We ran DFT (r2SCAN) on Pd3Pb2S2 [Imma] and found that its net moment is 0.0 μB per atom. When KFe3CrO7 [No. 143] is calculated with DFT (r2SCAN), the volume is 13 Å³ per atom. When CuCdPS4 [No. 112] is calculated with hybrid DFT (HSE06), the calculated band gap is 3.0 eV. When RbSiB [No. 12] is calculated with DFT-PBEsol, the volume is 22 Å³ per atom. We ran DFT (r2SCAN) on NaTiF4 [No. 60] and found that its volume is 13 Å³ per atom. Measurements on it find a volume of 13.21 Å³/atom (diffraction). When Cr2V3F12 [No. 3] is calculated with r2SCAN+U, the net moment is 0.0 μB per atom. When CsFeSe2 [No. 46] is calculated with DFT (r2SCAN), the net moment is 0.0 μB per atom. When Cs9Cr2P4H5 [I4/mmm] is calculated with r2SCAN+rVV10, the energy of formation is -0.4 eV per atom. When hexagonal ZrO [No. 189] is calculated with DFT (r2SCAN), the net moment is 0.0 μB per atom. When FeAsO4 [I-4] is calculated with DFT-PBE, the density is 2.85 g/cm³ and the cohesive energy is 4.60 eV/atom. Experimentally, FeAsO4 (monoclinic, P21/c) has a density of 4.32 g/cm³ (single crystal, specific gravity). When NaTaO3 [No. 148] is calculated with DFT (r2SCAN), the volume is 13 Å³ per atom. Experimentally, NaTaO3 (Pnma) has a volume of 12.54 Å³/atom (diffraction). We ran r2SCAN+U on Li2CoMn3O8 [No. 166] and found that its energy of formation is -1.9 eV per atom. When Ru2AsP3 [No. 6] is calculated with DFT (r2SCAN), the shear modulus is 142 GPa and the Young's modulus is 341 GPa. We ran DFT (r2SCAN) on VOsBe [No. 62] and found that its energy of formation is -0.2 eV per atom. We ran DD-r2SCANH with spin-orbit coupling on tetragonal BaWO4 and found that its calculated band gap is 8.0 eV. We ran optB86b-vdW on AlO(OH) [Pmn21] and found that its energy of formation is -2.4 eV per atom. In experiments on AlO(OH) (boehmite, Cmcm), the formation enthalpy is -2.5584 eV/atom (298 K).